At the r2SCAN level, famatinite-type Cu3AsSe4 shows an energy of formation of -0.19 eV/atom. In the lab, Cu3AsSe4 (I-42m) shows a formation enthalpy of -146.3 kJ/mol, or -0.1895 eV/atom (powder, 298 K, EMF). According to PBEsol, intermetallic ScHfCuZn [F-43m] has an energy of formation of -0.19 eV/atom.